We ran vdW-DF-cx on Ba$_{3}$IrO$_{6}$ in C2/m, #12 ((010)-plane biaxial strain: +2.4%, cell clamped out of plane) and found that its largest on-site spin moment is 1.462 Bohr magnetons.
When manganese monoxide in Cm, #8 is calculated with r2SCAN, the largest on-site spin moment is 4.337 Bohr magnetons. Measurements on MnO (Fm-3m) find an ordered moment of 4.79 μB (for Mn).
We ran r2SCAN on tetragonal copper nitroprusside (FeCuC$_{5}$N$_{6}$O) and found that its largest on-site spin moment is 0.704 Bohr magnetons.
We ran r2SCAN+rVV10 on FeGe$_{2}$F$_{6}$ in P$\bar{1}$, #2 ((001)-plane biaxial strain: -3%, cell clamped out of plane) and found that its largest on-site spin moment is 3.706 Bohr magnetons.
When Mo$_{10}$Fe$_{4}$Al in Amm2, #38 is calculated with PBE, the largest on-site spin moment is 1.570 Bohr magnetons.
When BaCr$_{2}$O$_{5}$ in Pmmn, #59 (uniaxial strain ε = +1.5% along [001]) is calculated with r2SCAN (remark: doubtful: the result may have an error that comes from the set-up or the analysis), the largest on-site spin moment is 1.595 Bohr magnetons.
We ran LAK on CoAl$_{2}$TeO$_{8}$ in Cmmm, #65 and found that its largest on-site spin moment is 0.660 Bohr magnetons.
We ran mTASK on PbCuPt2O6 in Cmmm (on the lattice of PbPdPt2O6) and found that its largest on-site spin moment is 0.015 Bohr magnetons.
We ran PBEsol on HfZrMoTiO8 in P222 and found that its largest on-site spin moment is 1.105 Bohr magnetons.
We ran rVV10 on C$_{4}$H$_{12}$Br$_{4}$CuN$_{2}$ in C2/c, #15 (external pressure of 9 GPa) (remark: doubtful: the cell isn't fully relaxed) and found that its largest on-site spin moment is 0.413 Bohr magnetons.
We ran HSE06 on KIn$_{2}$TiCl$_{6}$ in R3, #146 and found that its largest on-site spin moment is 0.886 Bohr magnetons.
When layered LiCrO2 in R-3m (spins ferromagnetic) is calculated with PBEsol+U, the largest on-site spin moment is 3.005 Bohr magnetons. Experiment gives LiCrO2 (R-3m) an ordered moment of 2.68 μB (for Cr, give or take 0.13).
We ran r2SCAN on BaMnSb$_{2}$ in P4/nmm, #129 and found that its largest on-site spin moment is 4.301 Bohr magnetons. In the lab, BaMnSb2 (I4/mmm) shows an ordered moment of 3.95 μB (for Mn, at 4 K, by neutron diffraction, on a single crystal).
We ran r2SCAN+rVV10 on Cs$_{2}$KMoF$_{6}$ in Fm$\bar{3}$m, #225 and found that its largest on-site spin moment is 2.562 Bohr magnetons.
When La$_{6}$IrO$_{12}$ in R$\bar{3}$, #148 (under biaxial strain of +1% in the (0001) plane) is calculated with mBEEF, the largest on-site spin moment is 1.582 Bohr magnetons.
When dirubidium manganese tetrafluoride in Fmmm, #69 is calculated with PBEsol, the largest on-site spin moment is 4.385 Bohr magnetons.
When Rb$_{2}$MoOCl$_{5}$ in I4mm, #107 (under biaxial strain of +2% in the (110) plane) is calculated with r2SCAN, the largest on-site spin moment is 0.876 Bohr magnetons, the ΔE vs. the undeformed cell is 1.143 meV/atom and the half-trace of the in-plane stress tensor (compression negative) is 0.387 GPa.
When Sr$_{3}$MgFe$_{2}$O$_{9}$ in P3m1, #156 is calculated with TASK, the largest on-site spin moment is 2.747 Bohr magnetons.
When CrPtF$_{6}$ in P$\bar{1}$, #2 is calculated with PBEsol (remark: doubtful), the largest on-site spin moment is 2.228 Bohr magnetons.
We ran HSE06 on CoAl$_{2}$SeO$_{8}$ in Cmmm, #65 (cell parameters taken from CoAl$_{2}$TeO$_{8}$) and found that its largest on-site spin moment is 0.911 Bohr magnetons.
When BaIrPtO$_{6}$ in P312, #149 (under biaxial strain of -0.5% in the (0001) plane) is calculated with r2SCAN, the largest on-site spin moment is 1.365 Bohr magnetons, the ΔE vs. the undeformed cell is 0.571 meV/atom and the half-trace of the in-plane stress tensor (compression negative) is -1.026 GPa.
When MnTcF$_{6}$ in Fm$\bar{3}$m, #225 (spin-polarized, FM) is calculated with r2SCAN, the largest on-site spin moment is 4.585 Bohr magnetons.
We ran HSE06 on BaCrS$_{2}$ in P4/nmm, #129 (under biaxial strain of -3% in the (001) plane) and found that its largest on-site spin moment is 3.534 Bohr magnetons.
When BaRuSbO6 in P312 is calculated with HSE12s, the largest on-site spin moment is 2.258 Bohr magnetons.